Simulation summary

r²SCAN+rVV10 predicts that La₄Se₂Br₃ (No. 164) has a volume of 30.3 Å3/atom.
DFT (r2SCAN) predicts that AlFe₂Nd (No. 51) has a volume of 18.4 Å3/atom.
DFT (r2SCAN) gives spinel sodium tungstate a volume of 13.4 Å3/atom. Measurements on it find a volume of 13.59 Å³/atom (298 K, diffraction).
hybrid DFT (HSE06) gives V3Si2O8 (P21/c) a volume of 10.9 Å3/atom.
DFT (r2SCAN) predicts that FeB-type HfSi (Pnma) has a volume of 16.9 Å3/atom. In the lab, it shows a volume of 16.97 Å³/atom (diffraction).
DFT (r2SCAN) gives CoMg₂Sc₂ (No. 139) a volume of 20.1 Å3/atom.
hybrid DFT (HSE06) predicts that Y₂La₂SrO₇ (No. 63) has a volume of 16.0 Å3/atom.
DFT (r2SCAN) predicts that La₂O (No. 123) has a volume of 23.1 Å3/atom.
r²SCAN+rVV10 predicts that chlorotrifluorosilane (No. 4) has a volume of 17.2 Å3/atom.
DFT (r2SCAN) gives FeMg₂BiO₆ (No. 146) a volume of 11.1 Å3/atom.
DFT (r2SCAN) gives lead fluorosilicate (No. 148) a volume of 13.6 Å3/atom.
r²SCAN+U gives Li₆Cu₉P₈O₃₂ (No. 2) a volume of 10.6 Å3/atom.
r²SCAN+rVV10 predicts that In₂BaP₂ (No. 11) has a volume of 27.2 Å3/atom. In experiments on In2BaP2 (P21/m), the volume is 26.92 Å³/atom (90 K, diffraction).
r²SCAN+U predicts that FeCaF₅ (No. 14) has a volume of 14.2 Å3/atom. Experiment gives it a volume of 14.11 Å³/atom (diffraction).
DFT (r2SCAN) predicts that ZrPbO₄ (No. 13) has a volume of 13.2 Å3/atom.
DFT-PBEsol predicts that Fe₂Gd (No. 227) has a volume of 15.0 Å3/atom.
hybrid DFT (HSE06) predicts that defect chalcopyrite manganese gallium selenide has a volume of 25.6 Å3/atom. When it is measured, the volume is 24.76 Å³/atom (diffraction).
DFT (r2SCAN) predicts that Ce2Rh4Pt2B (I4/mmm) has a volume of 15.8 Å3/atom.
DFT (r2SCAN) gives Rh₂Pr₃Ge₃ (No. 63) (ISPIN = 1) a volume of 22.8 Å3/atom.
DFT (r2SCAN) gives VMgNaO₄ (No. 63) a volume of 11.9 Å3/atom.
r²SCAN+D4 gives CS₂O₃F₂ (No. 152) a volume of 13.7 Å3/atom.
DFT (r2SCAN) gives Sn₂Ti₆N (No. 164) a volume of 16.2 Å3/atom.
DFT-PBEsol gives ScLaGe (No. 139) a volume of 24.8 Å3/atom.
r²SCAN+U gives Fe₃NaO₅ (No. 58) a volume of 10.8 Å3/atom.